crystal, symmetry, case, method, remark, result, measured
Ca2Y2CAs2, P-6m2, "(11-20) surface, 6.2 Å film", DFT (LDA), -, density of states within about 0.2 eV of the Fermi energy 0.691 states/eV per atom, -
orthorhombic Sn2GeSiO8, "Cmm2, No. 35", "V_O× (site 3 of 4), supercell of 24 atoms", HSE06@PBE, -, theoretical largest energy gap near the Fermi level 2.518 eV; theoretical ε(lowest unoccupied) − ε(highest occupied) 2.518 eV, -
Bi2Te3, R-3m, "sheet, 3 layers", PBE+D3, -, theoretical bandgap 0.5 eV, "Bi2Te3 (rhombohedral tetradymite, R-3m): band gap = 0.14 eV (film, 10 layers, 300 K, ARPES)"
Ni2AsBi, P-6m2, "(11-20) surface, 5.7 Å film", DFT-PBE, doubtful: it includes the strain energy of another functional's geometry, surface energy σ 0.8 J m-2, -
trigonal Ga3P2As, "P3m1, No. 156", "(11-20) face, t_film = 7.7 Å", PET-MAD-S 1.6 (machine-learned potential), -, surface energy σ 0.8 J m-2, -
Ta2Mo2CN, I-4m2, "(100) surface, 4.3 Å film", DFT-r2SCAN, -, surface energy σ 2.1 J m-2, -
AgTiGe, -, "(10-10) slab, film thickness ~12 Å, plane indexed on the ordered lattice, Zn replacing the outermost Ag atoms", DFT-r2SCAN, -, net magnetic moment μ 0.2 μB per atom, -
trigonal AuCuSnBi, "P3m1, No. 156", -, DFT-PBE, -, density of states within about 0.2 eV of the Fermi energy 0.450 states/eV per atom, -
MgZn2O3, Imm2, "Mn substituting for Zn, 1 in 10", DFT-PBE, -, ΔE_sub 0.2 eV, -
ferroelectric LiTaO3, -, "(11-20) face, t_film = 10.3 Å", DFT-PBE, doubtful: it includes the strain energy of another functional's geometry, surface energy σ 1.1 J m-2, -
Ta2BP, R-3m, "(11-20) surface, 5.0 Å film", DFT-PBEsol, -, work function Φ 4.6 eV, -
monoclinic AgCuF4, "P21/c, No. 14", "(0 0 1) face, t_film = 10.6 Å", DFT-PBE, doubtful: it includes the strain energy of another functional's geometry, surface energy σ 0.1 J m-2, -
tetragonal SrSnN2, "P4/nmm, No. 129", -, DFT-PBE, -, "theoretical direct gap Eg,dir 0.839 eV", -
W2Mo2SeSTe6, Cm, -, rev-vdW-DF2, -, density 8.304 g/cm³; mean NN distance 2.637 angstrom; a-axis length 28.36 angstrom; cell length b 3.460 angstrom; c-axis lattice parameter 5.986 angstrom; angle between the a and c axes of the conventional cell 102.1 degrees, -
TaWS3Te, P3m1, "Cr substituting for W, 1 in 4", DFT-PBE, doubtful: it includes the strain energy of another functional's geometry, ΔE_sub 0.4 eV, -
tetragonal NiSi2, "I4/mcm, No. 140", "(1 0 0) face, t_film = 5.5 Å", SevenNet-l3i5 (machine-learned potential), -, surface energy σ 1.2 J m-2, -
monoclinic Zn2GeSiN4, "Pc, No. 7", "S_N (site 3 of 4), 12.5% S substitution", DFT-PBEsol, -, a-axis length 5.224 angstrom; cell length b 6.575 angstrom; c-axis lattice parameter 5.478 angstrom; avg. dopant–NN distance (4 neighbors) 2.312 angstrom; change in cell volume per atom 8.989 %, -
Fe2P-type Pt2Ge, "P-62m, No. 189", -, DFT-r2SCAN, -, E_f -0.4 eV atom⁻¹, -
monoclinic BiSbSe2I2, "P21/m, No. 11", -, PBE+D3(BJ), -, E_f -0.5 eV atom⁻¹, -
rhombohedral InSbTe3, "R3m, No. 160", "two-dimensional crystal, layer number N = 1", vdW-DF2, doubtful: it includes the strain energy of another functional's geometry, E_f 0.0 eV atom⁻¹, -
Ga2Al2C3, R-3m, "(11-20) surface, 6.7 Å film", DFT-PBE, -, conduction band minimum below the vacuum level 3.6 eV, -
KNaTeO3, P3, -, DFT-PBEsol, -, V/N 17 A^3/atom, -
FeSi-type ReSi, -, -, DFT-PBEsol, -, a-axis length 4.764 angstrom, a = 4.775 Å (powder)
Sr2CuO2Br2, I4/mmm, "neutral Br vacancy, 35-atom cell, from the pure elements", PBE+D4, doubtful: it includes the strain energy of another functional's geometry, ΔEf 2.7 eV, -